Computed values

At the DFT (PBEsol) level, the silver scandium aluminum selenide AgSc<sub>4</sub>AlSe<sub>8</sub> (#111) (uniaxial [100] strain of +2.4%) shows an atomic volume of 28 Å³/atom.
At the rVV10 level, ScOI (#12) shows an atomic volume of 23 Å³/atom.
According to DFT (PBEsol), In<sub>2</sub>NiIr<sub>2</sub>CrTi<sub>2</sub> (#115) has a volumetric mass density of 11.39 g/cc, a mean NN distance of 2.674 angstrom, a unit cell dimension a of 4.396 angstrom, a c lattice constant of 6.189 angstrom and an average distance from the In site to its 8 nearest neighbors of 2.688 angstrom.
At the rMS-RPBEl level, Ca4As2HBr (R-3m) shows a harmonic average of the effective mass of holes over crystal directions of 0.767 m0.
According to DFT (r2SCAN), the calcium iron silicide CaFe<sub>2</sub>Si<sub>2</sub> (#139) (uniaxial [001] strain of -1%) (remark: doubtful) has an orbital magnetic moment μ<sub>L</sub> of the most magnetic species of 0.055 μ_B, a total energy per atom referenced to zero strain of 0.712 meV/atom and a uniaxial stress σ (positive in tension) of -1.538 GPa.
According to hybrid DFT (HSE06), TlLa<sub>2</sub>NaSe<sub>3</sub>S (#12) (ordered, space group C2/m, 50% unlike pairs) has a theoretical electronic band gap of 2.1 eV.
At the DFT (PBEsol) level, the cobalt gold nickel silicide CoAu<sub>2</sub>Ni<sub>3</sub>Si<sub>6</sub> (#99) shows an atomic volume of 13 Å³/atom.
According to vdW-DF2, Co3PdPt2 (Amm2) (no spin) has a DOS within ~0.4 eV of E<sub>F</sub> of 2.360 states/eV per atom.
According to PBEsol+DMFT, L12 Pd<sub>3</sub>Ti has a largest screened d-shell local moment in the paramagnetic phase of 0.196 μ_B, a largest instantaneous d-shell magnetic moment of 1.602 μ_B and an effective mass enhancement of 1.227.
At the PET-OMat-S (machine-learned potential) level, the zirconium niobium carbide ZrNbC<sub>2</sub> (#164) shows an atomic volume of 12 Å³/atom.
At the SOGGA level, Zr3TiSe8 (Cmmm) (+3% uniaxial strain along [010]) shows an atomic volume of 25 Å³/atom.
According to DFT-LDA, the gold chloride AuCl<sub>3</sub> (#14) (biaxial ε<sub>∥</sub> = +1%, (001) plane) has a theoretical E<sub>g</sub> (direct) of 1.358 eV.
At the DFT (r2SCAN) level, Ag8In3Sn (R3m) shows a DOS within ~0.4 eV of E<sub>F</sub> of 0.326 states/eV per atom.
At the optB88-vdW level, the tin sulfide SnS (#31) shows a ΔH<sub>f</sub> of -0.7 eV atom⁻¹. Experiment gives SnS (Pnma) a formation enthalpy of -100 kJ/mol, or -0.52 eV per atom.
At the hybrid DFT (HSE06) level, SrFeBi2O6 (R3) (+3% uniaxial strain along [0001], other dimensions held) shows a largest atomic spin magnetic moment of 4.185 μ_B.
According to HISS, MnCN2 (P63/mmc) (remark: not the ground state) has an atomic volume of 12 Å³/atom.
According to GFN1-xTB (tight binding), the gallium aluminum indium nitride Ga<sub>4</sub>AlInN<sub>6</sub> (#65) (remark: without LO-TO splitting) has a highest-frequency Γ mode without LO–TO splitting of 450 cm-1.
At the DFT (PBEsol) level, the manganese cobalt nickel boride MnCoNi<sub>2</sub>B<sub>4</sub> (#6) shows a volumetric mass density of 7.349 g/cc, a mean NN distance of 1.945 angstrom, a unit cell dimension a of 3.936 angstrom, a length of lattice vector b of 2.977 angstrom, a c lattice constant of 5.293 angstrom and a lattice parameter β (conventional cell) of 90.90 degrees.
According to hybrid DFT (HSE06), the hafnium titanium molybdenum carbide HfTi<sub>3</sub>MoC<sub>5</sub> (#160) has a theoretical electronic band gap of 0.0 eV.
According to DFT (PBEsol), TaV4W5 (P4/mmm) (remark: without LO-TO splitting) has a highest-frequency Γ mode without LO–TO splitting of 325 cm-1.
At the N12 level, Cd<sub>2</sub>Hg<sub>2</sub>S<sub>2</sub>TeSe (#8) (Cm site ordering) (remark: doubtful: it includes the strain energy of another functional's geometry) shows a ΔH<sub>f</sub> of -0.3 eV atom⁻¹.
According to PET-MAD-S 1.6 (machine-learned potential), HgCuAgGeS<sub>4</sub> (#82) has an atomic volume of 21 Å³/atom.
At the DFT-LDA level, CsTlSe (P4/nmm) shows a ΔH<sub>f</sub> of -0.7 eV atom⁻¹.
According to DFT (PBEsol), the copper bismuth telluride Cu<sub>3</sub>BiTe<sub>4</sub> (#215) has a theoretical electronic band gap of 0.0 eV.
According to M06-SX, the hafnium niobium selenide Hf<sub>3</sub>NbSe<sub>8</sub> (#187) has a theoretical electronic band gap of 0.0 eV.
At the DFT (PBEsol) level, intermetallic Ba<sub>2</sub>HgBi<sub>2</sub> (#72) shows a theoretical electronic band gap of 0.0 eV.
According to DFT (PBEsol), scheelite-type ReRbO<sub>4</sub> has an atomic volume of 19 Å³/atom.
At the BEEF-vdW level, Cu2Te2Se (C2/m) shows a ΔH<sub>f</sub> of 0.0 eV atom⁻¹.
At the r2SCAN+rVV10 level, intermetallic Co<sub>7</sub>Ni<sub>2</sub> (#162) shows an atomic volume of 11 Å³/atom.
At the DFT (r2SCAN) level, Si<sub>2</sub>PN<sub>3</sub> (#4) shows an atomic volume of 11 Å³/atom.
According to PET-OMat-S (machine-learned potential), CrMoIr2 (P2/m) has a lowest optical phonon frequency at Γ (imaginary shown as negative) of 90.28 cm-1.
According to hybrid DFT (HSE06), Sr<sub>2</sub>Pb<sub>2</sub>Mg<sub>2</sub>P<sub>2</sub>BiSb (#8) has a theoretical electronic band gap of 0.7 eV.